First-principles data

- NaRhTe$_{2}$ [R3m]: DFT-HSE06 computed direct gap E$_{g}$,dir 1.190 eV
- ScIn3GaN5 [R3m]: LAK computed direct gap E$_{g}$,dir 1.005 eV
- Ca2AgAlTe4 [I-42m]: DFT (LDA) computed direct gap E$_{g}$,dir 1.699 eV
- Cs$_{2}$LiRhF$_{6}$ [P$\bar{3}$m1]: r²SCAN+D3(BJ) computed direct gap E$_{g}$,dir 2.882 eV
- CdI2-type GeI2 [P-3m1]: mBJ computed direct gap E$_{g}$,dir 2.458 eV; vs experiment: band gap 2.59 eV (optical measurement)
- Sr4PBiO [I4mm]: DFT-HSE06 computed direct gap E$_{g}$,dir 1.701 eV, G$_{Hill}$ 29.40 GPa, Young's modulus E in the Hill approximation 71.96 GPa, stiffness matrix element C11 86.80 GPa, stiffness matrix element C12 26.98 GPa, stiffness matrix element C13 21.44 GPa
- InSbSSe$_{2}$ [P3m1], [11$\bar{2}$0]–[1$\bar{1}$00] shear strain: +1.5%: HSE06+D3(BJ) computed direct gap E$_{g}$,dir 0.726 eV, energy difference ΔE with respect to the unstrained lattice 0.447 meV/atom, shear stress τ 0.393 GPa
- Cd2SeTe [R3m], +1% uniaxial strain along [0001]: PBEsol+D3(BJ) (remark: doubtful: the gap is so narrow that the bands may be crossed or inverted) computed direct gap E$_{g}$,dir 0.060 eV
- ordered InP$_{0.8}$Sb$_{0.2}$ [Imm2], -3.6% (100) biaxial strain, out-of-plane dimension fixed: r²SCAN+D3(BJ)-ATM+SOC computed direct gap E$_{g}$,dir 0.847 eV
- Li2AlGaI8 [C2], +0.75% uniaxial strain along [001]: DD-PBE0 computed direct gap E$_{g}$,dir 4.892 eV
- YSeI [Pmmn]: r²SCAN+D3(BJ) computed direct gap E$_{g}$,dir 2.620 eV
- CaLa$_{2}$TiO$_{6}$ [C2/m]: DFT-r2SCAN computed direct gap E$_{g}$,dir 3.771 eV
- indium niobate [P2/c]: DFT-HSE06 computed direct gap E$_{g}$,dir 5.025 eV
- CdHgZnTe$_{3}$ [Cm]: WC computed direct gap E$_{g}$,dir 0.179 eV
- TaNO [C2/m], (001) plane strained biaxially by -2.4%: DFT-HSE06 computed direct gap E$_{g}$,dir 3.668 eV; vs experiment: unstrained TaNO (C2/m): smallest direct gap 2.59 eV (powder, optical)
- PbBiVO5 [P-1], at 10 GPa: DFT-HSE06 computed direct gap E$_{g}$,dir 3.908 eV